| compound | space group | system | theory | remark | ω_max(Γ) [cm⁻¹] | experimental value |
|---|---|---|---|---|---|---|
| Al₄N₃P | #156 | at the lattice parameters of Ga₄N₃P | HSE06 hybrid DFT | without LO-TO splitting | 734 | - |
| ordered Cd₀.₅Mg₀.₅S₀.₂₅Se₀.₇₅ | #156 | - | HSE06 hybrid DFT | without LO-TO splitting | 355 | - |
| gamma-TiCu | P4/nmm | +4.5% shear strain between [100] and [001] | HSE06 hybrid DFT | without LO-TO splitting | 324 | - |
| ScCuPb | F-43m | on the lattice of ScAuPb | GGA-PBEsol | without LO-TO splitting | 165 | - |
| Y₃MgC | #221 | - | GGA-PBEsol | without LO-TO splitting | 246 | - |
| W2C3 | P63/mmc | on the lattice of W2N3 | r2SCAN+D3(BJ) | without LO-TO splitting | 740 | - |
| MoLaN₃ | #26 | under uniaxial strain of +1.6% in the [010] direction, other dimensions fixed | GGA-PBEsol | without LO-TO splitting | 899 | - |
| InPd₇ | #139 | +2% [100] uniaxial strain | r2SCAN meta-GGA | without LO-TO splitting | 208 | - |
| carbon dioxide (CO₂) | #166 | - | MACE-MPA-0+D3(BJ) (machine-learned potential) | without LO-TO splitting | 2330 | CO2 (alpha-CO2 (cubic), Pa-3): highest zone-centre phonon 2344 cm⁻¹ (film, 65 K, infrared transmission spectroscopy) |
| V2SiMoC4 | P3m1 | - | PET-MAD-S 1.6 (machine-learned potential) | without LO-TO splitting | 779 | - |
| SnIn₂ZnN₄ | #121 | - | GGA-PBEsol | without LO-TO splitting | 610 | - |
| CdNiNb | #216 | - | GGA-PBEsol | without LO-TO splitting | 231 | - |